Computed values

## rhombohedral GeTe
QSGW results
minimum vertical gap Eg,dir in qsGW: 1.01 eV

## AgZn3GaS5 [P1, triclinic]
QSGW results
minimum vertical gap Eg,dir in qsGW: 3.68 eV

## Sb2AsS2 [C2/m, monoclinic]
QSGW results
minimum vertical gap Eg,dir in qsGW: 1.09 eV

## ordered Hg0.75Cd0.25Se [Pmn21, orthorhombic]
QSGW results
minimum vertical gap Eg,dir in qsGW: 0.45 eV

## monoclinic ZrO2 [P21/c]
QSGW results
minimum vertical gap Eg,dir in qsGW: 6.71 eV
experiment: smallest direct gap 5.3 eV (monoclinic, electron energy loss spectroscopy)

## AgCdGaTe3 [Cm, monoclinic]
QSGW results
minimum vertical gap Eg,dir in qsGW: 1.14 eV

## high-temperature tetragonal NbO(PO4)
QSGW results
minimum vertical gap Eg,dir in qsGW: 7.52 eV

## Rb2CuTaS4 [Fddd, orthorhombic]
QSGW results
minimum vertical gap Eg,dir in qsGW: 4.71 eV

## CF-type CaAl2O4
QSGW results
minimum vertical gap Eg,dir in qsGW: 9.71 eV

## Ga4SnSb2Te [I-42m, tetragonal]
QSGW results
minimum vertical gap Eg,dir in qsGW: 0.93 eV